Calculated properties

We ran GGA-PBE on the (010) face of FeNiB2 (iron nickel boride) in Pmn21 (10.2 Å film) (remark: doubtful) and found that its work function is 4.31 eV.
Experimentally, the (111) surface of CeB6 (Pm-3m) has a work function of 3.44 eV (single crystal, (111) face, 300 K, field-emission retarding potential). When the (111) face of CeB6 (cerium boride) in Pm-3m (7.1 Å film) is calculated with r2SCAN meta-GGA (remark: doubtful), the work function is 4.33 eV.
We ran vdW-DF-cx on the (100) surface of PtPdSi in I-4m2 (12.1 Å film) and found that its work function is 5.02 eV.
When I incorporated on the Te sublattice (I_Te) (site 2 of 3) in a sheet of Bi2Sb2Se3Te3 (1 in 6) is calculated with GGA-PBEsol (remark: doubtful), the work function is 4.62 eV.
When a (100) film of Pd2Ni3 (about 7 Å thick ({211} on the underlying cubic axes), with Pt for the outermost Pd) is calculated with GGA-PBEsol, the work function is 5.39 eV.
When a slab model of the (010) surface of W2GeSi3 (about 12 Å thick ({110} on the underlying tetragonal axes), with Pd for the outermost Ge) is calculated with GGA-PBEsol, the work function is 4.76 eV.
When the (100) face of Ta5NbC6 (tantalum niobium carbide) in C2/m (4.7 Å film) is calculated with GGA-PBEsol, the work function is 4.26 eV.
We ran GGA-PBEsol on the (010) surface of Ti3MoN2 in Imm2 (8.3 Å film) and found that its work function is 3.65 eV.
When a slab model of the (10-10) surface of Au-Cu-Sn compound AuCuSn2 (about 8 Å thick, with Sb for the outermost Sn) is calculated with PBE+D3, the work function is 4.89 eV.
When the (110) face of Nb-Ru-Ti compound NbRu2Ti in Fm-3m (4.4 Å film) is calculated with r2SCAN meta-GGA, the work function is 4.33 eV.
When an atomically thin sheet of Hf4SeS3Te4 in P3m1 (2 layers) is calculated with DFT-LDA, the work function is 5.09 eV.
When the (110) face of γ-CuTi in P4/nmm (4.4 Å film) is calculated with GGA-PBE, the work function is 4.20 eV.